Computed values

Task: estimate the LDA (VWN) result for t-HfO2.
Answer: computed band gap 4.5 eV
Experiment gives HfO2 (phase not stated) a band gap of 5.68 eV (approximate value).

Task: estimate the HSE06@PBE result for orthorhombic ordered Cd0.75Zn0.25S0.5Se0.5 in Cmm2.
Answer: computed band gap 1.8 eV

Task: estimate the optB86b-vdW result for trigonal SnMoS2Se2 in P3m1 (+1.6% biaxial strain parallel to (0001)).
Answer: computed band gap 0.0 eV

Task: estimate the HSE06 result for trigonal ordered Zr0.5Ti0.5SSe in P3m1 (-3% biaxial strain parallel to (0001)) (remark: doubtful: the step to a band edge, which was taken from another method's bands, may not hold here).
Answer: computed band gap 0.0 eV

Q: What does r2SCAN give for monoclinic tungsten titanium ruthenium oxide WTiRu2O8 in P2/m (+1.5% uniaxial deformation along [001])?
A: The computed band gap is 0.0 eV.

Q: What does HSE06@PBE give for erniggliite (Tl2As2SnS6)?
A: The computed band gap is 1.6 eV.
Experiment gives it a band gap of 1.68 eV (powder, diffuse reflectance).

Q: What does LDA give for antiperovskite Mn3GaC in Pm-3m?
A: The computed band gap is 0.0 eV.

Q: What does HSE06@PBE give for orthorhombic CsO3Cl in Pmn2_1 (+4.5% (100) biaxial strain, out-of-plane dimension fixed)?
A: The computed band gap is 7.0 eV.

Task: estimate the PBEsol result for tetragonal strontium lead zirconium oxide SrPbZr2O6 in I-42m (+3% biaxial strain parallel to (001)).
Answer: computed band gap 3.2 eV

Task: estimate the PBE0 result for trigonal ordered Ge0.75Sn0.25 in P-3m1 (remark: doubtful: the step to a band edge, which was taken from another method's bands, may not hold here).
Answer: computed band gap 0.5 eV

Q: What does MS2 give for rock-salt PbSe in Fm-3m?
A: The computed band gap is 0.4 eV.
Experiment gives it a band gap of 0.27 eV (cubic, 300 K).

Task: estimate the RPBE+D3 result for orthorhombic ordered Sn0.25Ge0.25Si0.5O2 in Cmm2.
Answer: computed band gap 2.5 eV

Q: What does r²SCAN+D3(BJ) give for CdIn2SnO6 in P-6m2 (on the lattice of CdIn2GeO6)?
A: The computed band gap is 0.0 eV.

Q: What does revPBE+D3(BJ) give for rhombohedral ordered LiBr0.5Cl0.5 in R-3m?
A: The computed band gap is 5.3 eV.

Q: What does r2SCAN give for Ta2O5 in Pbam?
A: The computed band gap is 3.4 eV.
Experiment gives Ta2O5 (phase not stated) a band gap of 3.9 eV.

Task: estimate the mBJ result for Ag6SiCrO8 in R3.
Answer: computed band gap 1.0 eV

Q: What does HSE06 give for tetragonal ordered Sc0.25Ga0.25Al0.5N in P4mm (-3% [100] uniaxial strain, lateral dimensions fixed)?
A: The computed band gap is 1.7 eV.

Task: estimate the PBE0@PBE result for trigonal In9Ga3Se6TeS5 in P31m (-1% biaxial strain parallel to (0001)).
Answer: computed band gap 2.2 eV

Q: What does PBEsol give for orthorhombic Mn-Fe-Co-Ni compound MnFe2CoNi8 in Pmm2?
A: The computed band gap is 0.0 eV.

Q: What does HSE06@PBE give for a sheet of ZrNCl (+2.4% equibiaxial in-plane strain)?
A: The computed band gap is 2.9 eV.

Q: What does PBEsol give for B20 CoGe in P2_13 (pressurized to 6 GPa)?
A: The computed band gap is 0.0 eV.
Experimentally, CoGe (P213) at ambient pressure has a band gap of 0 eV (metallic, no gap).

Q: What does PBE give for rhombohedral bismuth titanium oxide BiTiO3 in R3m?
A: The computed band gap is 0.0 eV.

Q: What does PBEsol give for cubic Ge3As4 in I-43d (-1.6% biaxial strain parallel to (001))?
A: The computed band gap is 0.0 eV.

Q: What does PBE give for orthorhombic Nd-Zn-Tl compound Nd2Zn3Tl3 in Pmmm (-1.6% biaxial strain parallel to (010))?
A: The computed band gap is 0.0 eV.

Q: What does BLYP give for TiSn in P-3m1?
A: The computed band gap is 0.0 eV.

Q: What does LDA give for anatase TiO2 in I4_1/amd?
A: The computed band gap is 2.0 eV.
In experiments on TiO2 (I41/amd), the band gap is 3.2 eV (anatase, bulk value).

Task: estimate the r²SCAN+rVV10 result for monoclinic ordered Sn0.25Si0.75 in C2.
Answer: computed band gap 0.0 eV

Task: estimate the LAK result for tetragonal ordered Zr0.5Ti0.5S2 in I-4m2 (+2% biaxial strain parallel to (110)) (remark: doubtful: so small a gap may close between the k-points).
Answer: computed band gap 0.1 eV

Q: What does PBE+D3 give for orthorhombic tin oxide SnO in Pmn2_1 ([001], [100] shear strain component = +1.8%) (remark: doubtful: it relaxed to a cell whose proportions differ from the given one's by over 8%)?
A: The computed band gap is 1.4 eV.
As measured, unstrained SnO (P4/nmm) has a band gap of 0.7 eV (indirect, optical absorption).

Task: estimate the PBEsol result for rhombohedral ordered ZnSn0.5Ge0.5O3 in R3.
Answer: computed band gap 1.1 eV

Task: estimate the HSE06@PBE result for pyrite-type RuS2 in Pa-3 (-4.5% uniaxial strain along [111]).
Answer: computed band gap 1.4 eV
As measured, unstrained RuS2 (Pa-3) has a band gap of 1.3 eV.

Q: What does PBE0@PBE give for monoclinic rubidium gallium phosphide Rb3GaP2 in C2/c (lattice fixed to that of K3GaP2)?
A: The computed band gap is 2.5 eV.